[r2SCAN+rVV10] MgSnAsP in Cc: bulk over shear modulus = 2.23, longitudinal sound speed = 4.89 km/s, transverse sound speed = 2.59 km/s, mean sound speed = 2.90 km/s, Debye temperature = 291 K, minimum lattice thermal conductivity = 0.64 W/(m K)
[r2SCAN meta-GGA] InMgSn2Sr in I-4m2: electrons per atom (filled shells, In 5s) = 1.2, band centre from the Fermi level (filled shells, In 5s) = -6.04 eV, electrons per atom (filled shells, In 5p) = 2.4, band centre from the Fermi level (filled shells, In 5p) = -3.48 eV, electrons per atom (filled shells, Sn 5s) = 1.6, band centre from the Fermi level (filled shells, Sn 5s) = -7.27 eV
[r2SCAN meta-GGA] Nb2Ni3Pt3 in R32: sizes of spin moments (with spin-orbit coupling, Ni) = 0.26 μB
[HSE06 hybrid DFT] Cs2F12Mo3Rb in R-3m: sizes of the largest moments within atomic spheres (Mo) = 1.69 μB
[r2SCAN meta-GGA] CsCdPdF5 in Imma: electrons per atom (filled shells, F 2p) = 5.7, band centre from the valence band top (filled shells, F 2p) = -4.55 eV
[r2SCAN meta-GGA] PbSe8V4 in C2/m: field gradient Vzz (Pb) = -12.4 ×10²¹ V/m², field gradient's asymmetry (Pb) = 0.63
[r2SCAN meta-GGA] Si23Sr in Pm-3n: states at the Fermi level = 0.25 per eV per atom
[r2SCAN meta-GGA] O2Si in Ia-3d: mean Bader basin volume (Si) = 2.7 Å³, mean Bader basin volume (O) = 18.8 Å³
[r2SCAN meta-GGA] HfAg4 in I4/m: permittivity at 633 nm (ε1) = -6.3, permittivity at 633 nm (ε2) = 23
[r2SCAN meta-GGA] FeNbSi in P21/m: volume = 13.8 Å³ per atom
[r2SCAN+rVV10] C12H8O2N4 in C2/m: volume = 9.3 Å³ per atom [lab value: volume 9.90 Å³/atom (173 K, diffraction)]
[r2SCAN meta-GGA] Ir2La6PtRh in R3: field gradient Vzz (Rh) = -4.12 ×10²¹ V/m², field gradient's asymmetry (Rh) = 0.00
[r2SCAN meta-GGA] MnRuSi2Y in I-4m2: plasma frequency = 3.75 eV, rms Fermi velocity = 5.86 ×10⁵ m/s, resistivity times mean free path = 20.9 ×10⁻¹⁶ Ω m², lowest plasma frequency = 3.56 eV, highest plasma frequency = 4.11 eV, resistivity times mean free path along best axis = 18.9 ×10⁻¹⁶ Ω m²
[r2SCAN+rVV10] C4H3KN2O2S in P2/c: shear modulus = 11.8 GPa, Young's modulus = 30.8 GPa, Poisson ratio = 0.30, density = 2.00 g/cm³, hydrostatic bulk modulus = 23.3 GPa, universal anisotropy index = 2.0
[r2SCAN + spin-orbit coupling] AuCsN12 in C2/c: valence spin splitting = 0.00 meV, valence spin splitting coefficient α = 0.00 eV Å, conduction spin splitting = 0.00 meV, conduction spin splitting coefficient α = 0.00 eV Å
[r2SCAN meta-GGA] CaIn2LaMg2 in P-3m1: elastic constant (C11) = 101 GPa, elastic constant (C12) = 14.4 GPa, elastic constant (C13) = 22.9 GPa, elastic constant (C33) = 49.5 GPa, elastic constant (C44) = 27.3 GPa, elastic constant (C14) = -4.6 GPa
[r2SCAN meta-GGA] FePt5Rh2 in Fmmm: elastic constant (C11) = 401 GPa, elastic constant (C12) = 191 GPa, elastic constant (C13) = 139 GPa, elastic constant (C22) = 337 GPa, elastic constant (C23) = 199 GPa, elastic constant (C33) = 412 GPa
[r2SCAN meta-GGA] YZr2N3 in P-3m1: bulk modulus = 231 GPa
[r2SCAN meta-GGA] O6Rb2SnY2 in C2/m: nearest neighbours (Sn–O) = 2.09 Å, nearest neighbours (Y–O) = 2.27 Å, nearest neighbours (Rb–O) = 2.89 Å
[r2SCAN meta-GGA] Li3S6SmY2 in C2/m: electron mass (along b) = 0.46 m_e, electron mass (along a) = 0.46 m_e, electron mass (normal to the ab plane) = 0.56 m_e
[r2SCAN meta-GGA] CaAl2SiO4(OH)4 in I41/a: energy above hull = 4 meV/atom, cohesive energy = 5.35 eV/atom, density = 2.98 g/cm³ [lab value: density 2.97 g/cm³ (chantalite, X-ray density from cell)]
[r2SCAN+rVV10] FIRa in P4/nmm: mean Bader charge (Ra) = 1.65 e, mean Bader charge (I) = -0.76 e, mean Bader charge (F) = -0.88 e
[r2SCAN meta-GGA] Fe4Hf3Ta in P4/mmm: calculated band gap with spin-orbit coupling = 0.00 eV
[r2SCAN meta-GGA] Al3Ge2RuSc3 in P-62m: unscreened plasma energy of free electrons = 1.94 eV, least unscreened plasma energy over polarisations = 1.67 eV, lowest plasmon = 16.51 eV, sunlight absorbed by an opaque piece = 50 %, daylight through a 10 nm film = 24 %, width of hyperbolic range = 0.00 eV